CdZn4SeTe4 (space group Imm2); DFT (PBEsol); harmonic average of the effective mass of holes over crystal directions: 0.188 m₀; shear modulus (VRH average): 22.28 GPa; modulus of elasticity (Hill average): 58.30 GPa; ν_H: 0.308; isotropic aggregate V_P: 3.742 km s⁻¹
Ir2In3 (space group #164), (0001) surface plane, t_film = 16.5 Å; DFT (PBEsol); density of states within about 0.2 eV of the Fermi energy: 0.536 states/eV per atom
La2BiSbTe2 (space group #115), neutral interstitial tellurium, 24 atoms/cell; DFT (r2SCAN); calculated energy gap between occupied and unoccupied states: 0.000 eV
Cu2MoSe4 (space group #111), atomically thin sheet, 1L nanosheet; hybrid DFT (HSE06); calculated energy band gap: 1.7 eV
Hf3Zr3IrSb2 (space group #157), zirconium-site molybdenum, 1 of 9 replaced; MS-PBEl (remark: doubtful: it includes the strain energy of another functional's geometry); substitution energy E_sub: 1.9 eV
TlAt (space group Fm-3m), (001) surface, 3.5 Å film; DFT-LDA; electron affinity: 3.3 eV
Nb6RhAu (space group #200), gold-site platinum, 1 of 4 replaced; optB86b-vdW; density of states within about 0.4 eV of the Fermi energy: 1.046 states/eV per atom
Zn2In3 (space group P4/mbm), (100) surface, 3.6 Å film; r²SCAN+SOC (remark: doubtful); workfunction: 4.0 eV
YAuBi2 (space group #123), neutral gold-on-bismuth antisite defect, 32 atoms/cell; hybrid DFT (HSE06); density of states within about 0.4 eV of the Fermi energy: 0.376 states/eV per atom
WAlO4 (space group #14); DFT (PBEsol); mean atomic volume: 10 Å³/atom; vs measured: WAlO4 (C2/m): volume = 9.78 Å³/atom (diffraction)
K2MgSnTe4 (space group #121); DFT (r2SCAN); harmonic average of the effective mass of holes over crystal directions: 0.650 m₀; shear modulus (VRH average): 11.58 GPa; modulus of elasticity (Hill average): 28.80 GPa; stiffness matrix element C11: 30.90 GPa; stiffness matrix element C12: 11.99 GPa; stiffness matrix element C13: 8.21 GPa
YHBrI (space group #164), atomically thin sheet, 1L nanosheet; HISS+SOC; calculated direct gap E_g,dir: 4.478 eV; harmonic average of the effective mass of holes over crystal directions: 0.973 m₀
BaSr2Au6 (space group P6/mmm), (10-10) surface, 14.2 Å film; DFT (r2SCAN); workfunction: 3.5 eV
Ba2ZrTiO6 (space group #99), neutral interstitial zirconium, 30-atom supercell, referenced to the pure elements; hybrid DFT (HSE06) (remark: doubtful: it includes the strain energy of another functional's geometry); formation energy E_f: 6.5 eV
NbIr3 (space group #221), niobium-site tungsten, 1 of 8 replaced; WC; density of states within about 0.4 eV of the Fermi energy: 0.417 states/eV per atom
Sn4GeTe5 (space group #79); DFT (r2SCAN); unit cell dimension a: 9.956 Å; length of lattice vector c: 6.412 Å
hexagonal WO3 (space group #191), tungsten-site manganese, 16.7% Mn-doped; hybrid DFT (HSE06); calculated largest E_g near the Fermi energy: 0.830 eV; calculated energy gap between occupied and unoccupied states: 0.238 eV; total spin moment m_s of the cell: 1 μB; maximum local spin moment: 2.822 μB; vs measured: WO3 (hexagonal, P6/mmm): band gap = 2.74 eV (nanostructure, UV-vis diffuse reflectance)
CoCuC8N12 (space group #65); rev-vdW-DF2 (remark: not the ground state; doubtful: the cell and its end members may not have kept one structure); ΔH_mix relative to CuC4N6 (P42/mnm) and CoC4N6 (P42/mnm): 0.341 meV atom⁻¹
BaCoSeSO8 (space group #8); WC (remark: doubtful: it includes the strain energy of another functional's geometry); ΔH_mix relative to BaCoS2O8 (C2/m) and BaCoSe2O8 (C2/m): 3.796 meV atom⁻¹
Ca2Ni3P4 (space group #115), neutral missing phosphorus atom (3-fold site), 36 atoms/cell; DFT (r2SCAN); average nearest-neighbor outward relaxation at the defect site: 0.231 Å; greatest distance moved by any host atom: 0.357 Å
Na2PdNiO4 (space group #10), palladium-site copper, 16.7% Cu-doped; DFT (PBEsol); density of states within about 0.4 eV of the Fermi energy: 0.312 states/eV per atom; spin polarization near the Fermi level: 30.19 %; total spin moment m_s of the cell: 11.31 μB; maximum local spin moment: 1.399 μB
In3Ga2As2Sb3 (space group R3m); HISS (remark: doubtful: the gap is so narrow that the bands may be inverted); electron effective mass m*: 0.03 m₀
LaBiO3 (space group P21/c); DFT (PBEsol); shortest interatomic distance: 2.195 Å
La4PdPtN4 (space group #65); vdW-DF3-opt2; shear modulus (VRH average): 57.11 GPa; modulus of elasticity (Hill average): 148.3 GPa; highest Γ-point phonon frequency of the simulation cell: 541.6 1/cm; ΔH_mix relative to La2PtN2 (I4/mmm) and La2PdN2 (I4/mmm): -0.898 meV atom⁻¹; ν_H: 0.298; isotropic aggregate V_P: 4.815 km s⁻¹
BaLaCuS2Se (space group #63), neutral selenium-on-sulfur antisite defect, 36 atoms/cell; DFT (r2SCAN); greatest distance moved by any host atom: 0.084 Å
PbPo (space group #225), (001) surface plane, t_film = 9.9 Å; DFT (r2SCAN); VBM depth below vacuum: 4.6 eV
Mg2Si (space group #129), (100) surface plane, t_film = 4.1 Å; BLYP; density of states within about 0.2 eV of the Fermi energy: 0.077 states/eV per atom
Ga3SiCPN2 (space group #6); PET-OMat-S (machine-learned potential); shear modulus (VRH average): 86.06 GPa; modulus of elasticity (Hill average): 213.0 GPa; highest Γ-point phonon frequency of the simulation cell: 668.1 1/cm; ΔH_mix relative to Ga3SiCN3 (Pm) and Ga3SiCP3 (Pm): 133.5 meV atom⁻¹; ν_H: 0.237; Vickers hardness (empirical model): 13.00 GPa
Ag2CuPSe4 (space group #82), phosphorus-site germanium, 1 of 5 replaced; hybrid DFT (HSE06); calculated energy gap between occupied and unoccupied states: 0.000 eV
K2RuCl4Br2 (space group #139), (100) surface plane, t_film = 10.4 Å; vdW-DF-C09; density of states within about 0.2 eV of the Fermi energy: 0.684 states/eV per atom; spin polarization near the Fermi level: -99.89 %; maximum local spin moment: 1.363 μB
Ba2HfZrF12 (space group #21); Hartree-Fock (remark: doubtful: it includes the strain energy of another functional's geometry); ΔH_mix relative to BaZrF6 (Cmme) and BaHfF6 (Cmme): 0.072 meV atom⁻¹
PtSi2 (space group #58), (001) surface plane, t_film = 12.5 Å; r²SCAN+SOC; workfunction: 4.9 eV